Cu2Bi2O2SSe [P4mm], +2.4% uniaxial strain along [001], other dimensions held; DSH; calculated smallest direct gap 1.578 eV [experimental value: unstrained BiCuOS0.5Se0.5 (alloy, P4/nmm): band gap 0.89 eV (infrared diffuse reflectance)]
α-dimagnesium tricarbide; DFT (PBEsol); lowest optical phonon at the zone centre (negative if imaginary) 99.12 cm⁻¹; mean electronic relative permittivity 5.637; long-wavelength refractive index (mean over directions) 2.374
KRbSr2Bi2 [P4mm, No. 99]; vdW-DF2; volume 49.2 Å³ per atom
MgHN [Ama2, No. 40]; RPA@r²SCAN; energy of formation -0.69 eV per atom
PdNi2Al [P4/mmm]; PBEsol+DMFT; largest lasting moment of a d shell in the paramagnet 0.225 μB; largest instantaneous moment of a d shell 1.008 μB; mass enhancement of the quasiparticles 1.851
NbRu3 [P6_3/mmc, No. 194]; optB88-vdW; energy of formation -0.12 eV per atom
LaCuGa2Al4 [P4/mmm, No. 123]; DFT (PBEsol); lowest optical phonon at the zone centre (negative if imaginary) 81.99 cm⁻¹; resistivity from phonons at 300 K (in the basal plane) 18.70 μΩ cm; resistivity from phonons at 300 K (along c) 27.50 μΩ cm; electron-phonon coupling constant λ 0.286; electrons' mean free path at 300 K 11.46 nm
TaW2Cr [Imm2]; MACE-MPA-0 (machine-learned potential); energy of formation 0.01 eV per atom
Rb2SeI6 [Fm-3m, No. 225]; DFT (PBEsol); volume 39.6 Å³ per atom
ZrVN2 [Pmma, No. 51], on the lattice of ZrTiN2; HSE06 hybrid DFT; density of states within about 0.2 eV of the Fermi level 0.212 states/eV per atom; spin polarisation near the Fermi level -16.53 %; largest spin moment on one atom 1.366 μB
Zn2CdO3 [Cmc2_1, No. 36]; DFT (PBEsol); highest zone-centre vibration of the computed cell 522.1 cm⁻¹; energy of mixing from ZnO and CdO in the P63mc structure -0.404 meV/atom
D03-ordered triiron aluminide, +3.6% biaxial strain in the (111) plane; DFT-LDA; calculated band gap 0.00 eV [experimental value: unstrained Fe3Al (Fm-3m): band gap 0 eV (metallic, no gap)]
Cs4AuBr3 [Cmmm, No. 65]; PET-OMAD-S (machine-learned potential) (remark: without LO-TO splitting); top optical phonon 79 cm⁻¹
CsLiSnBr4Cl2 [C2, No. 5], -1% biaxial strain in the (001) plane; DFT (PBEsol); lowest optical phonon at the zone centre (negative if imaginary) 29.27 cm⁻¹
ScSbO4 [Cmmm, No. 65], -3% biaxial strain in the (010) plane; r2SCAN meta-GGA; lattice constant a 6.413 Å; lattice constant b 6.967 Å; lattice constant c 3.044 Å; density 5.633 g/cm³; mean distance to the nearest neighbour 1.953 Å; shortest distance from O to its first shell of neighbours 1.900 Å
ilmenite-type zinc metagermanate, +1.5% biaxial strain in the (11-20) plane; r2SCAN meta-GGA; lowest optical phonon at the zone centre (negative if imaginary) 122.0 cm⁻¹; mean electronic relative permittivity 4.037; long-wavelength refractive index (mean over directions) 2.009
LuHfNO2 [I2_12_12_1, No. 24]; LAK; calculated smallest direct gap 3.655 eV
Sc2C (discandium carbide) [P6_3mc, No. 186]; r2SCAN meta-GGA; resistivity times mean free path, ρλ (along c) 79.75 10⁻¹⁶ Ω m²
Ba2InAlO5 [Imma, No. 74]; MACE-MPA-0 (machine-learned potential); energy of formation -2.65 eV per atom
Ti2CuAl3 [R-3m, No. 166], +2.25% biaxial strain in the (11-20) plane, other dimensions held; r2SCAN meta-GGA; mean distance to the nearest neighbour 2.657 Å; shortest distance from Al to its first shell of neighbours 2.512 Å; longest distance from Al to its first shell of neighbours 2.619 Å
CaO3 [Aea2, No. 41]; SevenNet-l3i5 (machine-learned potential) (remark: doubtful: it relaxed to a cell whose proportions differ from the given one's by over 8%); energy of formation -1.37 eV per atom
Pd3Cd [Pmm2, No. 25]; HSE06 hybrid DFT; volume 16.0 Å³ per atom
CrSnO2 [P6_3/mmc, No. 194], +1.5% biaxial strain in the (11-20) plane; r2SCAN meta-GGA; density of states within about 0.2 eV of the Fermi level 0.100 states/eV per atom; spin polarisation near the Fermi level 5.31 %; largest spin moment on one atom 2.635 μB; energy relative to the unstrained cell 4.991 meV/atom; mean in-plane stress, positive in tension 4.159 GPa
SnGe3O6 [R3, No. 146], at 1 GPa; r²SCAN+rVV10; change in volume -2.973 %